CoZnO₂ in #156, (0001) plane strained biaxially by -2.4% / rigid-ion Morse (force field) / volume 11.6 Å³/atom
zinc metasilicate (ZnSiO₃) in #8 / HSE06+D3(BJ) / theoretical smallest direct gap 2.866 eV
HfCo₂ in #227, external pressure of 6 GPa / r2SCAN / volume 12.7 Å³/atom [lab value: HfCo2 (Fd-3m) at ambient pressure: volume = 13.68 Å³/atom (diffraction)]
RuPd in P4/mmm / PBE (remark: without LO-TO splitting) / highest zone-center phonon 204 cm-1
HgZnBiBr in #156 / PBEsol / density of states within about 0.2 eV of the Fermi level 0.190 states/eV per atom / mean Fermi velocity 3.509 10⁵ m/s
In₂SbI in #186, (0001) plane strained biaxially by -1% / PBE+D3(BJ) / lowest optical phonon at the zone centre (negative if imaginary) 14.38 cm⁻¹
β-tin(IV) nitride, [0001] axis strained uniaxially by -1.5% / r2SCAN / volume 16.5 Å³/atom
ordered Ta₀.₅Nb₀.₅B in #9 / rSCAN / density of states within about 0.4 eV of the Fermi level 0.206 states/eV per atom